Calculated properties

With HSE06 hybrid DFT, we obtain for FeGaLa2O6 in P2_1/c a calculated smallest direct band-gap energy Eg,dir of 3.70 eV, a density of 6.93 g/cm³ and a decomposition energy ΔEd (compound minus competing phases) of 10 meV per atom. Calculations on BiFMg16O31Si7 in R3m (compare: mixture) with DFT (PBEsol) yield a PBEsol equilibrium volume of 9.85 Å³ per atom and a PBEsol formation energy of -2.754 eV atom⁻¹. Calculations on an AcAsS(001) slab in C2/m with r2SCAN meta-GGA yield an ionization potential (IP) of 4.9 eV. Calculations on Au4Co4Mn5Sn in Cmmm with r2SCAN meta-GGA yield a V/N of 14 Å³ per atom. Calculations on SiTe3 in Pnma with r2SCAN+rVV10 yield a density of 5.12 g/cm³, a decomposition energy ΔEd (compound minus competing phases) of 73 meV per atom, an atomisation energy per atom of 3.07 eV atom⁻¹ and a DOS at the Fermi level of 0.07 per eV per atom. With r2SCAN meta-GGA, we obtain for CaAl4O7 in C2/c a V/N of 12 Å³ per atom. In the lab, CaAl4O7 (C2/c) shows a volume of 12.40 Å³/atom (diffraction). With r2SCAN meta-GGA, we obtain for a BCa15O48ScSe15(100) slab in P1 a surface energy of 0.2 J m⁻². With r2SCAN meta-GGA, we obtain for the (213) surface of TiPt2Cd in I4/mmm a workfunction of 4.2 eV. With r2SCAN+rVV10, we obtain for a CGe3Nb5(11-20) slab in P6_3/mcm a surface energy of 2.4 J m⁻². Calculations on B4IrNb5 in Pmmn with r2SCAN meta-GGA yield a density of 9.40 g/cm³, a decomposition energy ΔEd (compound minus competing phases) of 71 meV per atom, an atomisation energy per atom of 7.13 eV atom⁻¹ and a DOS at the Fermi level of 0.48 per eV per atom. With r2SCAN meta-GGA, we obtain for AlTaO4 in I41/a a formation energy from the elements of -3.2 eV atom⁻¹. With DD-RSH-CAM with spin-orbit coupling, we obtain for Cs2F3O3SrTa in R3m a calculated bandgap of 8.8 eV. With r2SCAN+U, we obtain for PbV2O7 in R-3c (element: O) an O vacancy formation energy E_vac at the surface of 1.84 eV. Calculations on Cl2SZn in P1 with r2SCAN meta-GGA yield a total magnetic moment per atom of 0.0 Bohr magnetons per atom. Calculations on the (111) surface of Co3Pt in Pm-3m (slab: large) with RPBE yield a RPBE ΔE_ads(*O) of 0.12 eV. Calculations on KGd2H2S2 in R-3m with r2SCAN meta-GGA yield a V/N of 20 Å³ per atom. Calculations on alpha-zirconium tungstate with r2SCAN+rVV10 yield a formation energy from the elements of -2.6 eV atom⁻¹. With PET-MAD corrected by r2SCAN, by classical dynamics, we obtain for ordered Cu2Se0.375S0.625 in P1 an activation energy of copper self-diffusion in the defect-free crystal from molecular dynamics with a DFT-corrected interatomic potential of 0.18 eV and a log Dtr (or upper bound) for Cu in the ideal lattice at T = 600 K of -4.97 log₁₀ of cm²/s. With r2SCAN+rVV10, we obtain for Rb3Al11O18 in Cm a formation energy from the elements of -3.1 eV atom⁻¹. Calculations on a La4O7Pd(20-1) slab in C2/m with the study of adsorption in HSE06 (starting from r2SCAN's structures) yield a H adsorption energy (HSE06) of -0.42 eV. Calculations on a La8N16SrZr7(2-31) slab in P-1 with r2SCAN meta-GGA yield a workfunction of 1.5 eV. With derived from HSE06, and from the study of doping limits (r2SCAN+rVV10, against HSE06's band edges), we obtain for Sn3Te6Y2 in C2/m a separation of the n-type and p-type Fermi-level pinning energies of 0.15 eV. With HSE06+D3, we obtain for Be4LiNa3Sb4 in P-3m1 a calculated bandgap of 0.8 eV. Calculations on F7GaPb in Imma with r2SCAN+rVV10 yield a total magnetic moment per atom of 0.0 Bohr magnetons per atom.